crystal & space group & observed & theory & result \\
\hline
Sb$_{2}$Ta$_{3}$Ti$_{3}$ & R32, #155 & - & r2SCAN & colour parameter L* 79; CIELAB red-green coordinate a* -2; b* value 3; C* 3 \\
Mn2FeSn & Imm2 & Mn2FeSn (alloy, P63/mmc): saturation moment per atom 1.045 μB (5 K, neutron powder diffraction) & r2SCAN & magnetic moment 0.00 μB/atom \\
PdRuY$_{4}$ & C2/c, #15 & - & r2SCAN & magnetic moment 0.05 μB/atom \\
Ga$_{2}$IrRh & Fm$\bar{3}$m, #225 & - & r2SCAN & bulk elastic modulus 228 GPa \\
Ca2Zn2In & C2/m & - & r2SCAN & average volume per atom 24.9 A^3/atom \\
C12H14CoN4O6 & P-1 & - & r²SCAN+rVV10 & shear modulus 8.9 GPa; Young's modulus E 23.0 GPa; ν 0.29; density 1.81 g/cm^3; hydrostatic bulk modulus 14.4 GPa; universal anisotropy index (5G_V/G$_{R}$ + K$_{V}$/K$_{R}$ − 6) 6.3 \\
AlMg$_{14}$Sb & P$\bar{6}$m2, #187 & - & r2SCAN & shortest Mg–Al distance 3.11 angstrom; closest Mg–Mg contact distance 3.11 angstrom; shortest Mg–Sb distance 3.15 angstrom \\
LaIrGa5 & P4/mmm & - & r2SCAN & R(450 nm) 54 %; R(550 nm) 51 %; R(633 nm) 59 %; R(650 nm) 60 % \\
AsGeHf$_{4}$ & P4/mcc, #124 & - & r2SCAN & average volume of hafnium atoms by Bader partitioning 18.1 Å3; average volume of germanium atoms by Bader partitioning 21.1 Å3; average volume of arsenic atoms by Bader partitioning 21.0 Å3 \\
Ir$_{4}$V$_{3}$W & Cmmm, #65 & - & r2SCAN & avg. Bader charge (V) 1.22 e; avg. Bader charge (W) 0.75 e; avg. Bader charge (Ir) -1.10 e \\
CaNi$_{2}$O$_{14}$P$_{4}$ & P1, #1 & - & r²SCAN+U & E$_{hull}$ 109 meV/atom; density 3.38 g/cm^3 \\
Ga$_{3}$Mg$_{2}$Mn & Cmcm, #63 & - & r2SCAN & elastic tensor component C$_{11}$ 101 GPa; elastic tensor component C$_{12}$ 40.1 GPa; elastic tensor component C$_{13}$ 37.0 GPa; elastic tensor component C$_{22}$ 135 GPa; elastic tensor component C$_{23}$ 19.2 GPa; elastic tensor component C$_{33}$ 140 GPa \\
Ca$_{2}$Li$_{3}$MoO$_{6}$ & C2/m, #12 & - & r²SCAN+U & energy offset ΔE to the next same-spin valence band 1.84 eV \\
MgTi2O2(PO4)2 & Fdd2 & - & r2SCAN & formation enthalpy -2.84 eV per atom \\
CrFeRh4Ga2 & P4/mmm & - & r2SCAN & R(450 nm) 54 %; R(550 nm) 54 %; R(633 nm) 54 %; R(650 nm) 54 % \\
ScCuAl4 & Cmcm & - & r2SCAN & bare conduction-electron plasma energy E$_{p}$ 3.77 eV; minimum Drude plasma frequency over polarization directions 3.35 eV; lowest-energy plasmon 15.33 eV; absorptance averaged over the solar spectrum in the opaque limit 36 %; visible light transmission (VLT) through a 10 nm film 12 %; hyperbolic bandwidth 0.00 eV \\
Ac$_{3}$K$_{4}$LaSe$_{8}$ & R$\bar{3}$m, #166 & - & r²SCAN+rVV10 & V$_{zz}$ at the La nucleus 3.47 ×10²¹ V/m²; EFG asymmetry parameter η at the La site 0.00; La quadrupolar coupling magnitude 17.3 MHz; highest La NQR frequency 3.70 MHz; V$_{zz}$ at the Ac nucleus 10.0 ×10²¹ V/m²; EFG asymmetry parameter η at the Ac site 0.21 \\
C30H30Dy2N2O16 & P-1 & - & r²SCAN+rVV10 & CBM effective mass 41.00 mₑ \\
CaH$_{4}$N$_{12}$P$_{6}$ & Cmce, #64 & - & r2SCAN & electron effective mass along [010] 0.50 mₑ; electron m* (∥ c) 0.80 mₑ; m$_{e}$* along a 1.2 mₑ \\
Pr(HCO2)3 & R3m & - & r2SCAN & 2p orbital population per O atom (occupied states) 4.7; centroid of the occupied O 2p PDOS (E$_{VBM}$ = 0) -2.95 eV \\
AsPSnZn & Cc, #9 & - & r2SCAN & elastic tensor component C$_{46}$ 0.0 GPa \\
AgAsNb$_{4}$O$_{13}$ & Cmcm, #63 & - & r2SCAN & energy separation between the two highest valence bands 0.00 eV \\
Sr2LaTaO6 & C2/m & - & r2SCAN & 2p orbital population per O atom (occupied states) 5.0; centroid of the occupied O 2p PDOS (E$_{VBM}$ = 0) -1.60 eV \\
AgAs$_{2}$Sm & Pnma, #62 & - & r2SCAN & ε$_{2}$^inter(0.5 eV) 15; ε$_{2}$^inter(0.75 eV) 11; ε$_{2}$^inter(1 eV) 12; ε$_{2}$^inter(1.25 eV) 16; ε$_{2}$^inter(1.5 eV) 19; ε$_{2}$^inter(2 eV) 18 \\